| Compound | Space group | Functional | Remark | Volume [Å³/atom] | measured |
|---|---|---|---|---|---|
| Rb2Sn2O3 | R-3m, rhombohedral | MACE-MPA-0 (machine-learned potential) | - | 25 | volume 23.07 Å³/atom (diffraction) |
| B1 InN | - | PBE+D3 | - | 13 | InN (P63mc): volume 15.39 Å³/atom (diffraction) |
| Mg2Cd3Te5 | R3m, rhombohedral | SevenNet-0 (machine-learned potential) | - | 36 | - |
| phenacite-type Ge3N4 | - | PET-OMAD-S (machine-learned potential) | - | 12 | - |
| HfZrPt2Ge2 | P-4m2, tetragonal | PBEsol | - | 19 | - |
| kawazulite (Bi2Te2Se) | - | PET-OMat-S+D3(BJ) (machine-learned potential) | - | 32 | - |
| Cd2Zn3Se4Te | Imm2, orthorhombic | Stillinger-Weber (force field) | - | 26 | - |
| La2SnS5 | Pbam, orthorhombic | PET-OMAD-S (machine-learned potential) | doubtful: it relaxed to a cell whose proportions differ from the given one's by over 8% | 22 | - |
| Hg2Zn2SeSTe2 | Pm, monoclinic | Stillinger-Weber (force field) | - | 27 | - |
| Al | Fm-3m | PBE | - | 17 | volume 16.60 Å³/atom (diffraction) |
| Sn2MoWO10 | Pm | PBEsol | - | 16 | - |
| Na3BSe2S | Cc, monoclinic | r2SCAN+D3(BJ) | - | 22 | - |
| Zn5S3Se2 | Cm, monoclinic | PET-OMat-S (machine-learned potential) | - | 22 | - |
| ZrMoN2 | P-6m2, hexagonal | PBEsol | - | 11 | - |
| WTe2MoO12 | P4/mmm, tetragonal | PBEsol | - | 14 | - |
| γ-P3N5 | Imm2 | r2SCAN | - | 9 | volume 9.25 Å³/atom (diffraction) |
| ThNi | Pnma, orthorhombic | PBEsol | - | 20 | volume 21.61 Å³/atom (diffraction) |
| BaZrO3 | I4/mcm | PBE | - | 15 | BaZrO3 (Pm-3m): volume 14.73 Å³/atom (diffraction) |
| alpha-quartz GeO2 | P3_221, trigonal | PET-OMAD-S+D3(BJ) (machine-learned potential) | - | 13 | volume 13.53 Å³/atom (diffraction) |
| Se2SiO6 | P21/c | PBEsol | - | 13 | - |
| BaCaHfSnO6 | I-4, tetragonal | PBEsol | - | 13 | - |
| Mg3O2Se | P-3m1, trigonal | PBE | - | 13 | - |
| tetragonal CrB | I4_1/amd, tetragonal | revPBE | - | 8 | CrB (Cmcm): volume 8.55 Å³/atom (diffraction) |
| Cd3HgZnTe5 | R3m, rhombohedral | Stillinger-Weber (force field) | - | 33 | - |
| Co2RhAl3 | P-3m1, trigonal | PW91 | - | 12 | - |
| PdNiSi | P-62m, hexagonal | PBE | - | 13 | - |
| w-BN | - | CHGNet 0.3.0 (machine-learned potential) | - | 6 | BN (F-43m): volume 5.91 Å³/atom (diffraction) |
| B3 AlP | - | PBE | - | 21 | - |
| FeB-type MnB | Pnma, orthorhombic | MACE-MPA-0 (machine-learned potential) | - | 8 | volume 8.59 Å³/atom (300 K, diffraction) |
| YAlO3 | R-3c, rhombohedral | PBE | - | 10 | YAlO3 (P63/mmc): volume 12.34 Å³/atom (diffraction) |
| HfTiBrCl7 | P1, triclinic | PBE+D3(BJ) | - | 27 | - |
| ScInO3 | Pna21 | PBE | - | 12 | - |